Hf5TiZr2O2 (hafnium titanium zirconium oxide) in I4/mmm by DFT (r2SCAN) -> ρ 10.81 g/cm3, average nearest-neighbor distance 2.397 Å, a-axis lattice constant 6.355 Å, cell length c 8.780 Å, mean nearest-neighbour (NN) distance of hafnium for a coordination number of 2 2.245 Å, mean nearest-neighbour (NN) distance of titanium for a coordination number of 2 2.154 Å
BaCa3Al8 in Cm, neutral Al vacancy (site 1 of 6), 36-atom cell, from the pure elements by DFT (r2SCAN) -> formation enthalpy 0.9 eV
Ba2LaTaO6 in C2/m, Hf substituting for La, 1 in 4 by mTASK (remark: doubtful) -> total magnetic moment per cell 1.001 μ_B
intermetallic MnAl in Pm-3m, Mo_{Mn} defect, 1 in 16 by PBEsol+DMFT -> highest long-lived on-site d-electron moment in the paramagnetic (PM) phase 2.630 μ_B, max. d-shell μ_inst 2.993 μ_B
intermetallic La3IrNi2Zn3 in P-62m by DFT (r2SCAN) -> theoretical E_g 0.0 eV
michenerite (PdBiTe), V_{Te}^{×} defect, 24-atom cell, from the pure elements by PET-OMAD-S (machine-learned potential) -> formation enthalpy 1.8 eV
Ti4SiN2 in Cmcm, neutral N interstitial, 42-atom cell by DFT (r2SCAN) -> D(E) averaged from about 0.4 eV below to about 0.4 eV above E_F 0.469 states/eV per atom
Ba2GeO2S2 (010) in P21/m, 15.3 Å film by hybrid DFT (HSE06) -> average nearest-neighbor distance 2.132 Å, height difference between the highest and lowest nuclei in the film 14.35 Å, shortest interatomic distance 1.752 Å
intermetallic NbWMo4 (100) in Cmm2, 4.7 Å film by rev-vdW-DF2 -> workfunction 4.2 eV
AuCoO2 (gold cobalt oxide) in P63/mmc, Zn_{Co} defect, 1 in 8 by vdW-DF-cx (remark: doubtful: the moment doesn't fit the electron count, so bands are partly filled on this k-mesh) -> theoretical electronic gap between occupied and empty levels 0.000 eV
Sn3Si13 in Pm, Pb substituting for Sn (site 2 of 3), 1 in 6 by DFT (PBEsol) -> energy of substitution 0.8 eV
BaMg2S3 (barium magnesium sulfide) in Immm by WC -> harmonic mean of the directional hole effective masses 0.479 m_0
intermetallic IrAuSn4 in P4/mmm by hybrid DFT (HSE06) -> theoretical E_g 0.0 eV
ordered AlAs0.2Sb0.8 in I-4, Te_{Sb} defect, 1 in 16 by r²SCAN+D3(BJ)-ATM (remark: doubtful) -> energy of substitution 0.6 eV
Sr2Pt2Al3 in C2/m, (100) surface, 4.9 Å film by DFT (r2SCAN) -> specific surface energy 1.0 J/m^2
SiCl2 in Pnma, Bi_{Si} defect, 1 in 8 by HISS -> theoretical electronic gap between occupied and empty levels 0.000 eV
Y2BiSbO8 (010) in Cmmm, 3.6 Å film by mTASK -> E_vac − E_VBM 5.9 eV
Re3SnS4Te4 in R3m, P_{S} defect (next to 3 Re), 1 in 16 by vdW-DF2 (remark: doubtful: it includes the strain energy of another functional's geometry) -> energy of substitution 0.7 eV
AlGa in R-3m, under -1.5% of biaxial strain in the (0001) plane ({111} on the underlying cubic axes) by DFT (PBEsol) (remark: doubtful) -> D(E) averaged from about 0.4 eV below to about 0.4 eV above E_F 0.382 states/eV per atom
Ti2Ge (titanium germanide) in P4/nmm by hybrid DFT (HSE06) (remark: doubtful: it includes the strain energy of another functional's geometry) -> formation energy per atom -0.6 eV per atom
Au3Cu in P63/mmc by r²SCAN+SOC (remark: doubtful: it includes the strain energy of another functional's geometry) -> formation energy per atom 0.0 eV per atom; vs observed: Au3Cu (phase not stated): formation enthalpy -16.1 kJ/mol (298 K)
R-Nb2O5 by hybrid DFT (HSE06) -> formation energy per atom -2.8 eV per atom; vs observed: Nb2O5 (phase not stated): formation enthalpy -1901 kJ/mol (298 K)
alpha-Sn by DFT (PBEsol) -> volume 35 Å³ per atom; vs observed: volume 34.19 Å³/atom (diffraction)
orthorhombic ZnSiN2 in Pna21, Sb substituting for Si, 1 in 8 by DFT (r2SCAN) -> a-axis lattice constant 5.355 Å, b-axis lattice constant 6.280 Å, cell length c 5.087 Å, average of the 4 shortest interatomic distances from the doping site 2.054 Å, lattice volume change on a per-atom basis 4.060 %